First-principles data

[r²SCAN] LaN in I4mm, #107: volume = 18.8 Å³/atom; vs lab value: LaN (Fm-3m): volume = 18.30 Å³/atom (diffraction)